According to DFT (LDA), NbMoPd (P4/nmm, #129) (+1% biaxial strain in the (001) plane) has a density of states within about 0.2 eV of the Fermi level of 0.716 states/eV per atom. According to MACE-MPA-0 (machine-learned potential), W₃Al₅ (Pmmm, #47) has a volume of 15 Å³/atom. At the DFT (LDA) level, Sr₂AuSb (Fm-3m, #225) shows a calculated smallest direct gap of 0.509 eV. According to TM, B1 TiC has a volume of 10 Å³/atom. Experimentally, it has a volume of 10.13 Å³/atom (diffraction). At the DFT-PBEsol level, Mg₂ZnPb₃Se₃Te₃ (P31m, #157) shows a lowest optical phonon at the zone centre (negative if imaginary) of 39.89 cm⁻¹. At the hybrid DFT (HSE06) level, ZrAlC2 (P4/mmm) shows an elastic Debye temperature of 625.9 K. According to DFT-PBEsol, L12-ordered CoPt₃ (+1.2% shear strain between [110] and [001]) has a magnetic moment of 0.7 μB/atom. Experiment gives unstrained Co0.25Pt0.75 (Pm-3m) a saturation moment per atom of 0.61 μB. At the DFT (LDA) level, MgHg₄SeTe₄ (Imm2, #44) shows a volume of 32 Å³/atom. According to DFT (LDA), Ga₂O₃ (Ia-3, #206) has a calculated smallest direct gap of 2.669 eV. Experiment gives Ga2O3 (β, monoclinic, C2/m) a smallest direct gap of 4.76 eV. According to TM, SrLa2YRu (P4/mmm) has a formation energy of 0.0 eV/atom. According to PET-OMat-S (machine-learned potential), VRuRhPt (Pmmm) has a shear modulus (Hill average) of 153.0 GPa, a Young's modulus (Hill average) of 382.7 GPa, a Poisson's ratio (Hill average) of 0.250, a longitudinal speed of sound in a polycrystal of 5.875 km/s, a transverse speed of sound in a polycrystal of 3.391 km/s and an elastic Debye temperature of 464.6 K. According to r2SCAN+D3(BJ), Sc2Se3 (C2/m) has a hole mass (harmonic mean over directions) of 0.684 m_e. According to DFT (r2SCAN), orthorhombic CsPbBr₃ (-2.4% uniaxial strain along [100]) has a lowest optical phonon at the zone centre (negative if imaginary) of 19.63 cm⁻¹, a mean electronic relative permittivity of 3.665 and a long-wavelength refractive index (mean over directions) of 1.914. According to DFT (r2SCAN), Zr₂Co₂Ag (Immm, #71) (-0.75% biaxial strain in the (001) plane) (remark: without LO-TO splitting) has a highest zone-center phonon of 311 cm-1. According to DFT (LDA), Ga2AlAsSb2 (P3m1) has a lowest optical phonon at the zone centre (negative if imaginary) of 45.00 cm⁻¹. At the DFT (r2SCAN) level, Ti₂NiPtGe₂ (P-4m2, #115) shows a transverse speed of sound in a polycrystal of 3.038 km/s and an elastic Debye temperature of 398.8 K.